Calculated properties

Q: What does PET-OMat-S (machine-learned potential) give for tetragonal Li$_{2}$Cu$_{2}$SnS$_{4}$ (space group #121)?
A: The bulk modulus is 44 GPa.

Q: What does MACE-MPA-0 (machine-learned potential) give for Ta2WSi6 (space group C222)?
A: The bulk modulus is 277 GPa.

Task: estimate the PET-MAD-S 1.6 (machine-learned potential) result for tetragonal Ge$_{3}$Sn (space group #115).
Answer: bulk modulus 54 GPa

Task: estimate the PET-MAD-S 1.6 (machine-learned potential) result for AlB2-type yttrium diboride.
Answer: bulk modulus 138 GPa

Task: estimate the rigid-ion Morse (force field) result for ilmenite-type magnesium metagermanate.
Answer: bulk modulus 188 GPa
As measured, it has a bulk modulus of 187 GPa (ilmenite structure, isothermal, pressure derivative assumed 4, static compression).

Q: What does DFT-PBE give for trigonal ScInYN$_{3}$ (space group #164)?
A: The bulk modulus is 170 GPa.

Task: estimate the PET-MAD-S 1.6 (machine-learned potential) result for trigonal In$_{3}$Al$_{3}$AsSb$_{5}$ (space group #156).
Answer: bulk modulus 49 GPa

Q: What does MACE-MPA-0 (machine-learned potential) give for hexagonal CoAgRu$_{2}$ (space group #191)?
A: The bulk modulus is 131 GPa.

Q: What does GFN1-xTB (tight binding) give for WMo3S8 (space group P-6m2) (remark: doubtful: it relaxed to a cell whose proportions differ from the given one's by over 8%)?
A: The bulk modulus is 56 GPa.

Q: What does SevenNet-0 (machine-learned potential) give for ScGaAl2Sb4 (space group P4/mmm)?
A: The bulk modulus is 55 GPa.

Q: What does DFT-PBEsol give for trigonal GaAlNP (space group #156)?
A: The bulk modulus is 119 GPa.

Task: estimate the revPBE result for Mo (space group Im-3m).
Answer: bulk modulus 258 GPa
As measured, it has a bulk modulus of 264 GPa (bcc).

Q: What does DFT-PBEsol give for orthorhombic AuGaPAs (space group #25)?
A: The bulk modulus is 82 GPa.

Q: What does DFT (LDA) give for Tl2SbBi (space group P4/mmm) (on the lattice of In2SbBi)?
A: The bulk modulus is 51 GPa.

Task: estimate the GFN1-xTB (tight binding) result for trigonal In$_{3}$P$_{2}$As (space group #156).
Answer: bulk modulus 62 GPa

Q: What does DFT-PBEsol give for rhombohedral SiSn (space group #166)?
A: The bulk modulus is 61 GPa.

Task: estimate the PET-OMat-S (machine-learned potential) result for hexagonal EuCo$_{3}$Ag$_{2}$ (space group #191).
Answer: bulk modulus 96 GPa

Q: What does PET-OMat-S (machine-learned potential) give for tetragonal ScNaInHg (space group #129)?
A: The bulk modulus is 45 GPa.

Q: What does DFT-PBE give for monoclinic Ge$_{3}$Si (space group #8)?
A: The bulk modulus is 67 GPa.

Q: What does SevenNet-0 (machine-learned potential) give for trigonal WMoN$_{2}$ (space group #164)?
A: The bulk modulus is 396 GPa.

Task: estimate the DFT (LDA) result for rock-salt tin monosulfide (space group #225).
Answer: bulk modulus 65 GPa
In the lab, SnS (Pnma) shows a bulk modulus of 38.68 GPa (polycrystal, 97% dense, ultrasonic speeds).

Q: What does DFT-PBEsol give for rock-salt niobium carbide?
A: The bulk modulus is 321 GPa.
Measurements on it find a bulk modulus of 311 GPa (NaCl type).

Task: estimate the DFT-PBEsol result for rhombohedral K$_{4}$CdAs$_{2}$ (space group #166) (keeping the K$_{4}$ZnAs$_{2}$ lattice).
Answer: bulk modulus 20 GPa

Task: estimate the SevenNet-0 (machine-learned potential) result for trigonal TiNbMoN$_{3}$ (space group #156).
Answer: bulk modulus 214 GPa

Task: estimate the PBE+D3(BJ) result for tetragonal InBAs$_{2}$ (space group #115).
Answer: bulk modulus 76 GPa

Task: estimate the PET-OMat-S (machine-learned potential) result for monoclinic Nb$_{4}$SbAsBi$_{2}$ (space group #7).
Answer: bulk modulus 122 GPa

Q: What does PET-OMat-S (machine-learned potential) give for orthorhombic HfNbSi$_{4}$ (space group #22)?
A: The bulk modulus is 150 GPa.

Q: What does PET-OMat-S (machine-learned potential) give for tetragonal LaMn$_{4}$Ga$_{8}$ (space group #139)?
A: The bulk modulus is 75 GPa.

Q: What does PET-OMat-S (machine-learned potential) give for cubic MnFe$_{3}$ (space group #221)?
A: The bulk modulus is 51 GPa.

Q: What does MACE-MPA-0+D3(BJ) (machine-learned potential) give for In2GaAlSe6 (space group Cm)?
A: The bulk modulus is 51 GPa.

Q: What does DFT-PBE give for Mg2CdAsCl3 (space group P4/mmm)?
A: The bulk modulus is 49 GPa.

Q: What does PET-OMat-S (machine-learned potential) give for gray tin (tin)?
A: The bulk modulus is 34 GPa.
Experimentally, it has a bulk modulus of 42.5 GPa (semiconducting form).